[MACE-MPA-0 (machine-learned potential)] Ge₅Si₄C (Imm2): lowest optical-branch frequency at the BZ center (negative for an imaginary mode) = 67.98 cm⁻¹
[MACE-MPA-0 (machine-learned potential)] GeBi₂Te₄ (I4̄m2): lowest optical-branch frequency at the BZ center (negative for an imaginary mode) = -89.48 cm⁻¹
[MACE-MPA-0 (machine-learned potential)] YCd2 (Cmcm): lowest optical-branch frequency at the BZ center (negative for an imaginary mode) = 41.32 cm⁻¹
[PET-OMat-S (machine-learned potential)] Hf₂Ir₃Ni₄ (C2/m): lowest optical-branch frequency at the BZ center (negative for an imaginary mode) = -74.30 cm⁻¹
[DFT (PBEsol)] ScCu₂Al₃ (P6/mmm): lowest optical-branch frequency at the BZ center (negative for an imaginary mode) = 62.92 cm⁻¹
[r2SCAN+D3(BJ)] C₃H₆N₈O₆ (P1̄), at 2 GPa: lowest optical-branch frequency at the BZ center (negative for an imaginary mode) = 42.42 cm⁻¹
[PET-OMat-S (machine-learned potential)] Li2SnGeSe4 (I-42m): lowest optical-branch frequency at the BZ center (negative for an imaginary mode) = -68.52 cm⁻¹
[DFT (PBEsol)] Sr₂TiIrO₆ (C2/m): lowest optical-branch frequency at the BZ center (negative for an imaginary mode) = 32.23 cm⁻¹
[PET-OMAD-S (machine-learned potential)] Cu₄MgCd₃Bi₄ (P4̄3m): lowest optical-branch frequency at the BZ center (negative for an imaginary mode) = 53.80 cm⁻¹
[GFN1-xTB (tight binding)] GaAl₅P₅N (P3m1): lowest optical-branch frequency at the BZ center (negative for an imaginary mode) = 49.66 cm⁻¹
[MACE-MPA-0 (machine-learned potential)] CrGaF₆ (R3̄): lowest optical-branch frequency at the BZ center (negative for an imaginary mode) = 116.9 cm⁻¹
[HSE06+D3(BJ)] C₄H₄N₈O₂ (P2₁/c), at 4.5 GPa: lowest optical-branch frequency at the BZ center (negative for an imaginary mode) = 68.76 cm⁻¹
[SevenNet-0 (machine-learned potential)] BaPdAgGa (R3m): lowest optical-branch frequency at the BZ center (negative for an imaginary mode) = 53.87 cm⁻¹
[DFT (PBEsol)] MoPd5 (Cmmm): lowest optical-branch frequency at the BZ center (negative for an imaginary mode) = 124.5 cm⁻¹
[DFT (PBEsol)] rhombohedral perovskite LaAlO₃: lowest optical-branch frequency at the BZ center (negative for an imaginary mode) = 25.85 cm⁻¹, average electronic part of the relative permittivity = 4.756, long-wavelength refractive index n∞ averaged over polarisation directions = 2.181, double refraction (ne − no) = -0.019; vs experiment: electronic permittivity = 4.51 (perovskite, single crystal, FTIR reflectivity with factorized TO-LO fit), refractive index = 2 (single crystal, at 611 nm)
[PET-MAD-S 1.6 (machine-learned potential)] Ni₃AuO (Pm3̄m): lowest optical-branch frequency at the BZ center (negative for an imaginary mode) = 132.6 cm⁻¹
[MACE-MPA-0 (machine-learned potential)] Gd4BiSbC4 (P4/mmm): lowest optical-branch frequency at the BZ center (negative for an imaginary mode) = -329.4 cm⁻¹
[PET-OMat-S (machine-learned potential)] HfMnCoSn (F4̄3m): lowest optical-branch frequency at the BZ center (negative for an imaginary mode) = 161.7 cm⁻¹
[SevenNet-0 (machine-learned potential)] Sr6TaSe8 (Fm-3m): lowest optical-branch frequency at the BZ center (negative for an imaginary mode) = 44.10 cm⁻¹
[DFT (PBEsol)] Hf₆NO (R3̄): lowest optical-branch frequency at the BZ center (negative for an imaginary mode) = 90.03 cm⁻¹
[MACE-MPA-0 (machine-learned potential)] Al₅AsSe₄ (Immm): lowest optical-branch frequency at the BZ center (negative for an imaginary mode) = 66.92 cm⁻¹
[DFT (PBEsol)] LuFe₂CoC (P4/mmm): lowest optical-branch frequency at the BZ center (negative for an imaginary mode) = 139.9 cm⁻¹
[PET-MAD-S 1.6 (machine-learned potential)] Ag₉Au (Pmmm): lowest optical-branch frequency at the BZ center (negative for an imaginary mode) = 26.34 cm⁻¹
[MACE-MPA-0 (machine-learned potential)] Sr₂AuAl (R3m): lowest optical-branch frequency at the BZ center (negative for an imaginary mode) = 64.06 cm⁻¹
[WC] MgC₂ (I4/mmm): lowest optical-branch frequency at the BZ center (negative for an imaginary mode) = 222.7 cm⁻¹
[rVV10] C4H12I6O4Ta2 (P-1): lowest optical-branch frequency at the BZ center (negative for an imaginary mode) = 23.10 cm⁻¹
[MACE-MPA-0 (machine-learned potential)] Nb₂ZnAl₃ (R3̄m): lowest optical-branch frequency at the BZ center (negative for an imaginary mode) = 91.88 cm⁻¹
[DFT (r2SCAN)] Ba2NCl (R-3m): lowest optical-branch frequency at the BZ center (negative for an imaginary mode) = 65.69 cm⁻¹
[DFT (PBEsol)] Ru₇Ni (Pmmm): lowest optical-branch frequency at the BZ center (negative for an imaginary mode) = 117.0 cm⁻¹
[MACE-MPA-0+D3(BJ) (machine-learned potential)] C₁₁H₁₂FIN₄O₃ (P1), at 1 GPa: lowest optical-branch frequency at the BZ center (negative for an imaginary mode) = 54.34 cm⁻¹
[MACE-MPA-0 (machine-learned potential)] CuAgSb₂N₄ (I4̄): lowest optical-branch frequency at the BZ center (negative for an imaginary mode) = 55.18 cm⁻¹
[PET-OMAD-S (machine-learned potential)] ZnInPTe (R3m): lowest optical-branch frequency at the BZ center (negative for an imaginary mode) = 44.01 cm⁻¹